1. calcite-type AlBO3 [R-3c]: PBE average volume per atom 8.2 Å^3/atom; vs experiment: volume 7.91 Å³/atom (diffraction)
2. LaBiAl2O6 [R32]: LDA (remark: doubtful: it includes the strain energy of another functional's geometry) formation energy -2.95 eV/atom
3. Al2PdLi [#225]: LDA average volume per atom 13.5 Å^3/atom; vs experiment: volume 13.81 Å³/atom (diffraction)
4. BaCl2 [Pnma], -1.2% biaxial strain in the (001) plane: PBEsol static dielectric constant κ 9.9; vs experiment: unstrained BaCl2 (Pnma): static permittivity 11 (anhydrous)
5. Pb2HfSnO6 [P4/mmm]: PBE average electron effective mass 0.30 mₑ
6. ScLaK2Te4 [#12], on the lattice of K2LaYTe4: vdW-DF-cx computed energy band gap 1.21 eV
7. V2Hf3N5 [#166]: LDA electronic density of states near the Fermi level (within about 0.2 eV) 0.476 states/eV per atom
8. La8N4S3Se3 [#6]: MACE-MPA-0 (machine-learned potential) (remark: without LO-TO splitting) top zone-centre optical mode 477 1/cm
9. platinum(IV) selenide (PtSe2), 2D sheet: LDA CBM depth below vacuum 4.59 eV
10. Sn4S4Se3Te [#6]: rev-vdW-DF2 formation energy -0.38 eV/atom
11. InScAl2N4 [#10], +0.8% uniaxial strain along [001]: r2SCAN E(ε) − E(0) 0.775 meV per atom, applied uniaxial stress (σ > 0 for tension) 3.268 GPa
12. GeSi5 [#44], at 2 GPa: Tersoff (force field) average volume per atom 20.0 Å^3/atom